Compound  Space group  Case  measured  Method  Remark  Result
trigonal TiS2  P-3m1  -  formation enthalpy -407.1 kJ/mol, or -1.4064 eV/atom (A (low-temperature solid), 298 K)  rev-vdW-DF2  doubtful: it includes the strain energy of another functional's geometry  E_f -1.47 eV atom⁻¹
rhombohedral InBN2  R3m  -  -  rev-vdW-DF2  -  hole eff. mass (directional harmonic avg.) 0.217 m0
CdIn2Se4  P-42m  +0.5% biaxial strain in the (001) plane  -  r2SCAN meta-GGA  doubtful  hole eff. mass (directional harmonic avg.) 0.422 m0
4H-SiC  P63mc  +1.5% biaxial strain in the (0001) plane  unstrained SiC (4-layer polytype, P63mc): density 3.2 g/cm³ (ceramic, sintered, mixed 4H/6H, powder with 1.69 wt% O); unstrained SiC (4H, P63mc): a = 3.081, c = 10.085 Å  DFT (PBE)  -  a-axis lattice constant 3.140 Å; c 10.10 Å; density ρ 3.087 g/cm3; mean NN distance 1.905 Å; shortest C–neighbor distance in the first coordination shell 1.901 Å; longest C bond length in the first coordination shell 1.918 Å
cubic AuMn  Pm-3m  -  -  PET-OMat-S (machine-learned potential)  not the ground state  arithmetic mean of the Voigt and Reuss shear moduli 27.67 GPa; VRH Young's modulus 76.27 GPa; elastic stiffness coefficient c11 113.0 GPa; elastic stiffness coefficient c12 100.2 GPa; elastic stiffness coefficient c44 64.69 GPa; νH 0.378
Ta3AlC2 MAX phase  -  +2% uniaxial deformation along [0001]  unstrained Ta3AlC2 (P63/mmc): volume 13.32 Å³/atom (293 K, diffraction)  PET-MAD-S 1.6 (machine-learned potential)  -  average volume per atom 13.2 Å³ per atom
orthorhombic Ta2O5  Cmmm  +4.5% equibiaxial strain in (001)  -  DFT (PBE)  -  longest O bond length in the first coordination shell 2.350 Å; out-of-plane strain normal to (001) -0.483 %
tetragonal PbAl2ZrO6  P4/mmm  -  -  TPSS  doubtful  hole eff. mass (directional harmonic avg.) 0.459 m0
monoclinic Si2CGe  Pm  -  -  r2SCAN meta-GGA  -  DOS near EF (about ±0.2 eV) 0.050 states/eV per atom
rhombohedral Sn2SSe  R-3m  -1% equibiaxial strain in (11-20)  -  PET-OMat-S (machine-learned potential)  -  lowest optical phonon frequency at Γ (imaginary shown as negative) -44.34 1/cm
cubic VCo2Si  Fm-3m  -  -  DFT (PBEsol)  -  net spin moment 0.67 Bohr magnetons per atom
tetragonal Gd2AuSn4  P-4m2  -  -  SevenNet-0 (machine-learned potential)  -  elastic stiffness coefficient c11 68.22 GPa; elastic stiffness coefficient c12 74.18 GPa; elastic stiffness coefficient c13 49.84 GPa; elastic stiffness coefficient c33 65.56 GPa; elastic stiffness coefficient c44 -2.89 GPa
SbNbSe4  Cmmm  -  -  DFT-LDA  -  average volume per atom 25.6 Å³ per atom
monoclinic Bi2Sb2S3Te3  Cm  -  -  PET-MAD-S 1.6+D3(BJ) (machine-learned potential)  -  arithmetic mean of the Voigt and Reuss shear moduli 17.01 GPa; VRH Young's modulus 42.59 GPa; νH 0.252
TaVO5  P21/m  +1% biaxial strain in the (100) plane  -  DFT (PBE)  -  longest V bond length in the first coordination shell 2.025 Å; out-of-plane strain normal to (100) -0.760 %
anti-Ruddlesden-Popper Sr4P2O  I4/mmm  +1.5% biaxial strain in the (001) plane  -  revPBE+D3(BJ)  -  effective mass of electrons 0.31 m0